According to r2SCAN, ordered Mg0.5Cd0.25Zn0.25Te (#25) (+1.12% [010]/[100] shear strain) has a minimum optical phonon frequency ω_min at the Γ point (imaginary modes negative) of 36.74 cm^-1, a one-third of the trace of the high-frequency dielectric tensor of 6.175 and a direction-averaged n(0) of 2.485.

At the r2SCAN level, LuCuSn (#194) shows a minimum optical phonon frequency ω_min at the Γ point (imaginary modes negative) of -115.3 cm^-1.

According to PBEsol, Pt5GaP (#123) (ε_[110] = -3%, uniaxial) has a minimum optical phonon frequency ω_min at the Γ point (imaginary modes negative) of 61.43 cm^-1.

At the r2SCAN level, LuScO2S (#99) shows a minimum optical phonon frequency ω_min at the Γ point (imaginary modes negative) of 116.0 cm^-1, a one-third of the trace of the high-frequency dielectric tensor of 4.649, an isotropic average of the lattice thermal conductivity tensor at 300 K of 9.299 W/m·K, a κL perpendicular to c at 300 K of 10.33 W/m·K, a lattice thermal conductivity (κxx + κyy + κzz)/3 at 300 K with one isotope per element of 9.313 W/m·K and a direction-averaged n(0) of 2.156.

According to HSE06+D3, Cu2TeI6 (R-3) has a minimum optical phonon frequency ω_min at the Γ point (imaginary modes negative) of 32.62 cm^-1.

At the MACE-MPA-0 (machine-learned potential) level, TiTaMg2 (P4/mmm) shows a minimum optical phonon frequency ω_min at the Γ point (imaginary modes negative) of 86.81 cm^-1.

According to PET-OMAD-S+D3(BJ) (machine-learned potential), WAlO4 (#12) has a minimum optical phonon frequency ω_min at the Γ point (imaginary modes negative) of 164.2 cm^-1.

According to r2SCAN, CaAl2Si2-type BaCd2As2 (P-3m1) (at 1 GPa) has a minimum optical phonon frequency ω_min at the Γ point (imaginary modes negative) of 58.27 cm^-1, an isotropic average of the lattice thermal conductivity tensor at 300 K of 4.032 W/m·K, a κL perpendicular to c at 300 K of 4.383 W/m·K, a c-axis lattice thermal conductivity at 300 K of 3.331 W/m·K and a lattice thermal conductivity (κxx + κyy + κzz)/3 at 300 K with one isotope per element of 4.075 W/m·K. Experimentally, BaCd2As2 (P-3m1) at ambient pressure has a thermal conductivity of 2.83 W/(m K) (polycrystal, 295 K, laser flash) and a thermal conductivity of 2.8 W/(m K) (polycrystal, 300 K, less the electrons' part).

According to PET-OMAD-S (machine-learned potential), CsAlSe3 (Cc) (+1.6% biaxial strain in the (001) plane) has a minimum optical phonon frequency ω_min at the Γ point (imaginary modes negative) of 22.88 cm^-1.

At the r2SCAN level, CoSi2 (#140) (under an applied pressure of 3 GPa) shows a minimum optical phonon frequency ω_min at the Γ point (imaginary modes negative) of 182.2 cm^-1.

According to HSE06+D3, BClBrI (#11) has a minimum optical phonon frequency ω_min at the Γ point (imaginary modes negative) of 13.65 cm^-1.

At the r2SCAN level, Ag2SiSeTe2 (#36) shows a minimum optical phonon frequency ω_min at the Γ point (imaginary modes negative) of 21.62 cm^-1, an isotropic average of the lattice thermal conductivity tensor at 300 K of 0.462 W/m·K and a lattice thermal conductivity (κxx + κyy + κzz)/3 at 300 K with one isotope per element of 0.467 W/m·K.

According to r2SCAN, Sc4PAs3 (Cmmm) (-3% uniaxial strain along [010]) has a minimum optical phonon frequency ω_min at the Γ point (imaginary modes negative) of 122.8 cm^-1.

At the PBEsol level, SrAg2Au2 (#139) shows a minimum optical phonon frequency ω_min at the Γ point (imaginary modes negative) of 65.40 cm^-1, a basal-plane ρe-ph at 300 K of 16.80 μΩ-cm, a phonon contribution to the c-axis resistivity at 300 K of 8.389 μΩ-cm, an electron-phonon coupling parameter of 0.299 and an electronic mean free path at T = 300 K of 14.40 nm.

At the PBEsol level, PtAl7 (#12) shows a minimum optical phonon frequency ω_min at the Γ point (imaginary modes negative) of 66.30 cm^-1, an electron-phonon coupling parameter of 0.458 and an electronic mean free path at T = 300 K of 9.511 nm.

At the r2SCAN level, Ag2ZnSnSe3S (#8) shows a minimum optical phonon frequency ω_min at the Γ point (imaginary modes negative) of 34.54 cm^-1.

According to MACE-MPA-0+D3(BJ) (machine-learned potential), LuScGe2O7 (#5) has a minimum optical phonon frequency ω_min at the Γ point (imaginary modes negative) of 62.92 cm^-1.

According to HSE06, CSi3 (#187) has a minimum optical phonon frequency ω_min at the Γ point (imaginary modes negative) of 84.53 cm^-1.

At the PET-OMat-S (machine-learned potential) level, ordered Cd0.5Hg0.25Zn0.25S (#160) (ε_[1-100] = +2%, uniaxial) shows a minimum optical phonon frequency ω_min at the Γ point (imaginary modes negative) of 26.98 cm^-1.

According to SevenNet-0 (machine-learned potential), PdCuGa2 (Fm-3m) has a minimum optical phonon frequency ω_min at the Γ point (imaginary modes negative) of 40.04 cm^-1.

According to PBEsol, rhombohedral V2O3 (remark: doubtful) has a minimum optical phonon frequency ω_min at the Γ point (imaginary modes negative) of 228.5 cm^-1.

According to PBEsol, Ca2SnSe3 (#164) has a minimum optical phonon frequency ω_min at the Γ point (imaginary modes negative) of 61.48 cm^-1.

At the r2SCAN level, In4RhCu (I422) shows a minimum optical phonon frequency ω_min at the Γ point (imaginary modes negative) of 77.53 cm^-1.

According to PBEsol, ordered K3AuI0.5Br1.5 (#5) has a minimum optical phonon frequency ω_min at the Γ point (imaginary modes negative) of 31.44 cm^-1, a one-third of the trace of the high-frequency dielectric tensor of 3.107 and a direction-averaged n(0) of 1.763.